{"compound": "RbCrSe2O8", "space_group": "P-3", "method": "LDA+U", "maximum local spin moment [μ_B]": 2.864}
{"compound": "Mn2AgSnTe4", "space_group": "I-42m", "method": "DFT (r2SCAN)", "maximum local spin moment [μ_B]": 4.288}
{"compound": "Rh2MnIn", "space_group": "P4/mmm", "system": "spin-parallel state", "method": "PBEsol+SOC", "maximum local spin moment [μ_B]": 3.526, "maximum on-site orbital magnetic moment (absolute value) [μ_B]": 0.025}
{"compound": "KFeSe2", "space_group": "C2/c", "system": "under biaxial strain of +1.5% in the (001) plane, other dimensions fixed", "method": "AM05", "maximum local spin moment [μ_B]": 2.990, "lab value": "unstrained KFeSe2 (C2/c): ordered moment = 3 μB (for Fe, moment perpendicular to chain)"}
{"compound": "UGeO4", "space_group": "I4_1/amd", "method": "DFT (PBEsol)", "maximum local spin moment [μ_B]": 1.624}
{"compound": "GdBi2O4Cl", "space_group": "P4/mmm", "system": "-1% equibiaxial strain in (001)", "method": "hybrid DFT (HSE06)", "maximum local spin moment [μ_B]": 6.898, "E_strain [meV/atom]": 2.691, "average in-plane stress (σ_xx + σ_yy)/2 (tensile > 0) [GPa]": -2.542}
{"compound": "TiMn2S6", "space_group": "C2/m", "method": "hybrid DFT (HSE06)", "maximum local spin moment [μ_B]": 3.326}
{"compound": "MnV5B8", "space_group": "C2", "system": "-1.5% equibiaxial strain in (100)", "method": "DFT (PBEsol)", "remark": "doubtful", "maximum local spin moment [μ_B]": 0.000}
{"compound": "C16H24I4CuN2", "space_group": "C2", "method": "HSE06+D3", "maximum local spin moment [μ_B]": 0.409}
{"compound": "Fe7Rh3PdNi3", "space_group": "P4mm", "system": "on the lattice of Fe7Co3PdNi3", "method": "HISS", "remark": "doubtful: the run may have ended in a false, metastable or unconverged electronic or spin state", "maximum local spin moment [μ_B]": 3.425}
{"compound": "MnSnSe4", "space_group": "P2/m", "system": "spins parallel", "method": "HISS", "maximum local spin moment [μ_B]": 3.952}
{"compound": "Sr2CuF6", "space_group": "Cmce", "method": "LDA+U", "maximum local spin moment [μ_B]": 0.746}
{"compound": "VSn2O6", "space_group": "P4_2/mnm", "method": "hybrid DFT (HSE06)", "remark": "not the ground state", "maximum local spin moment [μ_B]": 1.003, "median of the optical transition energies [eV]": 9.245}
{"compound": "RuAg2Cu3", "space_group": "P3m1", "system": "+2.4% equibiaxial strain in (0001)", "method": "DFT (PBEsol)", "remark": "doubtful", "maximum local spin moment [μ_B]": 0.590, "E_strain [meV/atom]": 14.65}
{"compound": "BiCrI6", "space_group": "C2", "method": "AM05+U+SOC", "maximum local spin moment [μ_B]": 3.431, "maximum on-site orbital magnetic moment (absolute value) [μ_B]": 0.099}
{"compound": "CoCrS2Br2", "system": "isolated sheet, uniaxially strained by +2% along a shortest lattice vector, transverse dimensions unchanged", "method": "DFT (PBEsol)", "maximum local spin moment [μ_B]": 2.828, "E_strain [meV/atom]": 3.011, "in-plane uniaxial stress (+ tensile, − compressive) [N/m]": 1.936}
{"compound": "MnBAsO", "space_group": "Pmc2_1", "system": "6 GPa", "method": "DFT (r2SCAN)", "maximum local spin moment [μ_B]": 3.623}
{"compound": "Sr2IrO4", "space_group": "P4/mmm", "system": "-3% equibiaxial strain in (100)", "method": "DFT (LDA)", "remark": "doubtful: a missing or small moment may come from starting with too little spin, or none", "maximum local spin moment [μ_B]": 0.001, "lab value": "unstrained Sr2IrO4 (tetragonal layered perovskite, I41/acd): ordered moment = 0.36 μB (single crystal, for Ir, single-crystal neutron scattering)"}
{"compound": "LaCuF6", "space_group": "R-3m", "method": "mBJ", "maximum local spin moment [μ_B]": 1.292}
{"compound": "ScCoC", "space_group": "P42/mmc", "system": "spins alternating (110) planes", "method": "DFT (r2SCAN)", "remark": "doubtful", "maximum local spin moment [μ_B]": 1.250}
{"compound": "C14H12CoN2O10", "space_group": "P-1", "method": "LC-ωPBE", "maximum local spin moment [μ_B]": 2.690}
{"compound": "MnAlSn", "space_group": "P4/nmm", "system": "up-up-down-down antiferromagnetic order", "method": "GAM", "maximum local spin moment [μ_B]": 3.247}
{"compound": "Li2ReCl6", "space_group": "P-31m", "method": "DFT (LDA)", "remark": "not the ground state", "maximum local spin moment [μ_B]": 1.689, "G_Hill [GPa]": 12.24, "polycrystalline Young's modulus (Hill) [GPa]": 31.09, "elastic stiffness c11 [GPa]": 57.23, "elastic stiffness c12 [GPa]": 14.86, "elastic stiffness c13 [GPa]": 8.39}
{"compound": "GeCu3O4", "space_group": "Pc", "system": "fixed SnCu3O4 cell", "method": "hybrid DFT (HSE06)", "maximum local spin moment [μ_B]": 0.384}
{"compound": "CaCu3O4", "space_group": "Cmmm", "system": "-0.5% axial strain in the [010] direction", "method": "DFT (r2SCAN)", "maximum local spin moment [μ_B]": 0.572, "E_strain [meV/atom]": 0.307, "stress along the uniaxial loading direction (positive for tension) [GPa]": -1.645}
{"compound": "GdNiO2", "space_group": "P4/mmm", "system": "at 8 GPa", "method": "HSEsol", "maximum local spin moment [μ_B]": 6.977}
{"compound": "rhombohedral ErOF", "system": "+2% equibiaxial strain in (0001)", "method": "DFT (LDA)", "maximum local spin moment [μ_B]": 2.849}
{"compound": "Ba3Ta2CrO9", "space_group": "C2/m", "method": "PBE+U", "maximum local spin moment [μ_B]": 3.680}
{"compound": "CoGeF4", "space_group": "Pmn2_1", "method": "hybrid DFT (HSE06)", "maximum local spin moment [μ_B]": 2.776}
{"compound": "TlCrIO6", "space_group": "C2", "system": "120° spiral spin structure", "method": "hybrid DFT (HSE06)", "maximum local spin moment [μ_B]": 2.023}
{"compound": "LaTiAl2O6", "space_group": "P-3m1", "method": "hybrid DFT (HSE06)", "maximum local spin moment [μ_B]": 0.912}
{"compound": "HfZrVTe6", "space_group": "Cm", "system": "magnetic ordering: ferromagnetic", "method": "HSEsol", "maximum local spin moment [μ_B]": 1.975}